DFT results

At the r2SCAN level, trigonal CsK₄Ba (space group P3̄m1) shows a net transport spin polarization along the majority-spin direction of 0.00 %, a ħω_p (minimum over directions) of 2.74 eV, a largest principal value of the plasma frequency tensor of 3.17 eV, a ρ × λ of 29.2 10⁻¹⁶ Ω m², a (ρλ)_min (best transport axis) of 25.9 10⁻¹⁶ Ω m² and a (ρλ)_max (worst axis) of 39.2 10⁻¹⁶ Ω m².

According to r2SCAN's bands fitted to HSE06's (with spin-orbit coupling), BaAg2GeTe4 (space group I222) has a band gap Eg used in the calculation (HSE06 including spin–orbit interaction, overlap counted as negative) of 0.10 eV.

According to r2SCAN, orthorhombic LiCa₃Al₆O₁₂ (space group Cmm2) has a computed VBM–CBM gap of 0.88 eV.

According to r2SCAN, tetragonal MgNi₄H₅ (space group I4/m) has a computed VBM–CBM gap of 0.00 eV.

According to r2SCAN+U, monoclinic yttrium nickelate perovskite has a net spin moment of 0.20 μB/atom.

According to r2SCAN, rhombohedral LiPt₂Cu₂ (space group R3̄m) has a ΔEf of -0.31 eV/atom.

According to r2SCAN+rVV10, the (101) face of tetragonal HfTa₂Sb (space group P4₂/mmc) has a surface energy γ of 1.91 J/m².

At the r2SCAN level, tetragonal TiNb₄ (space group I4/m) shows an atomic volume of 17.8 A^3/atom.

According to HSE06+D3, monoclinic BiSe (bismuth monoselenide) (space group C2/m) has a ΔEf of -0.11 eV/atom. Experiment gives BiSe (P-3m1) a formation enthalpy of -48.1 kJ/mol (298.15 K, direct synthesis calorimetry).

According to r2SCAN, monoclinic Sr₂PbTiO₆ (space group P2₁/c) has a ΔEf of -2.66 eV/atom.

According to HSE06, orthorhombic LaZnAlP₂O (space group Pmn2₁) has a computed VBM–CBM gap of 2.20 eV.

At the Boltzmann equation in PET-MAD, on a structure that the potential relaxed and DFT didn't level, orthorhombic Ag₂CdGeSe₄ (space group Pmn2₁) (temperature: 300) shows an average phonon linewidth-to-frequency ratio at 300 K from the Boltzmann transport equation with a machine-learned interatomic potential of 8.28 %.

According to PBEsol, the (112) surface of tetragonal CrB (space group I41/amd) (no spin) has a surface energy γ of 3.20 J/m².

At the r2SCAN level, tetragonal Nb₂MoSe (space group P4/nmm) shows a theoretical density of 8.04 g/cm3, an energy relative to the most stable decomposition products of 88 meV per atom, an E_coh of 5.69 eV/atom and a DOS at the Fermi level of 0.63 per eV per atom.

At the r2SCAN+rVV10 level, tetragonal BiScTe (space group P4/nmm) shows a bulk modulus B of 47 GPa.

At the r2SCAN+rVV10 level, hexagonal TbCo₃B₂ (space group P6/mmm) shows a theoretical density of 9.27 g/cm3, an energy relative to the most stable decomposition products of 18 meV per atom and a DOS at the Fermi level of 0.32 per eV per atom.

According to r2SCAN+U, MgCo2V2O8 (space group C2/m) has a bulk modulus B of 134 GPa.

At the r2SCAN+U level, tetragonal V₃SiB₆O₁₂NI (space group I4̄c2) shows a shear modulus of elasticity of 91 GPa and a modulus of elasticity of 230 GPa.

At the r2SCAN level, Li5US5 (space group C2/m) shows an atomic volume of 20.0 A^3/atom.

At the r2SCAN+rVV10 level, cubic SrY₃Te₄ (space group Pm3̄m) shows a ΔEf of -1.61 eV/atom.

According to Boltzmann equation in r2SCAN, with In's mass set to 63.5, A-site-ordered spinel CuInCr₄S₈ (temperature: 300, mass of: In, mass: 63.5) (remark: without scattering by spins) has a Tr(κph)/3 at T = 300 K from the phonon Boltzmann equation at the r2SCAN level, with one atomic species assigned a different mass of 12.57 W/m·K, a maximum directional κL at 300 K from the r2SCAN phonon Boltzmann transport equation with one element's mass modified of 12.57 W/m·K, a lattice thermal conductivity along the least conductive direction at 300 K (BTE, r2SCAN, one element's atomic mass modified) of 12.57 W/m·K, a κ_lat anisotropy ratio (max/min) at 300 K from the r2SCAN phonon BTE with mass substitution on a single element of 1.00, a κ_lat (avg., isotopically pure, 300 K, r2SCAN-BTE, mass of one element modified) of 12.66 W/m·K and a lattice thermal conductivity along the a axis at 300 K from the Boltzmann transport equation in r2SCAN with the atomic mass of one element changed of 12.57 W/m·K.

At the Boltzmann equation in r2SCAN+U level, WMoO4 (space group Cmmm) (temperature: 300) shows an average phonon linewidth-to-frequency ratio at 300 K from the Boltzmann transport equation with r2SCAN+U of 0.85 % and a κC/(κP + κC) at T = 300 K (r2SCAN+U phonon BTE) of 0.53 %.

At the r2SCAN+U with the gap of HSE06, with independent particles level, rhombohedral Ni₂Pd₃O₈ (space group R3̄m) shows an extinction coefficient κ of the film at a wavelength of 365 nm of 0.18 and an optical constant n of the film at a wavelength of 365 nm of 3.36.

At the PBEsol level, tetragonal PaMnC₂ (space group P4/nmm) shows an atomic volume of 11.4 A^3/atom.

According to HSE06, MgZn7Se8 (space group F-43m) has a computed energy gap including spin-orbit interaction of 2.35 eV.

At the r2SCAN level, monoclinic Pt₆AsS₁₁ (space group P2/m) shows an atomic volume of 20.2 A^3/atom.

According to r2SCAN, the (112̄0) face of hexagonal Cr₉C₇N₂ (space group P6̄m2) (nonmagnetic calculation) has a surface energy γ of 3.72 J/m².

At the HSE06, on the structure from r2SCAN+U, of the electrons alone, at long wavelengths level, Fe4B6O13 (space group Cm) shows a linear birefringence of 0.072 and a refractive index (RI) of 1.698.

At the r2SCAN+rVV10 level, theta-copper dialuminide shows a bulk modulus B of 117 GPa. Measurements on it find a bulk modulus of 117 GPa (powder, equation of state fit).

At the Boltzmann equation in r2SCAN level, trigonal GdZr₂Ni₂RuSb₃ (space group P3m1) (temperature: 300) (remark: without scattering by spins) shows a Tr(κL)/3 (r2SCAN, T = 300 K) of 6.8 W/m·K, a r2SCAN BTE phonon thermal conductivity κph in the direction of poorest heat conduction at 300 K of 6.03 W/m·K and a lattice thermal conductivity anisotropy ratio κ_max/κ_min at 300 K (BTE, r2SCAN) of 1.18.

At the r2SCAN level, orthorhombic Pt₂TiO₆ (space group Pbcn) shows a theoretical density of 9.30 g/cm3, an energy relative to the most stable decomposition products of 32 meV per atom and an E_coh of 5.17 eV/atom.

At the Boltzmann equation in PET-MAD, on a structure that the potential relaxed and DFT didn't level, rhombohedral CsZn₇Tl₃Ga₃Sb₁₃ (space group R3c) (temperature: 300) shows a mean LTC at 300 K (phonon Boltzmann equation, machine-learned force field) of 0.31 W/m·K, a phonon thermal conductivity in the direction of highest conductivity at 300 K from Boltzmann transport calculations with an ML potential of 0.31 W/m·K, a κL along the lowest-κ direction at 300 K (MLIP, BTE) of 0.30 W/m·K, a κL anisotropy (max/min) at 300 K from the phonon BTE with an ML potential of 1.04, an isotopically pure mean κL at 300 K (MLIP, BTE) of 0.31 W/m·K and an average phonon linewidth-to-frequency ratio at 300 K from the Boltzmann transport equation with a machine-learned interatomic potential of 4.40 %.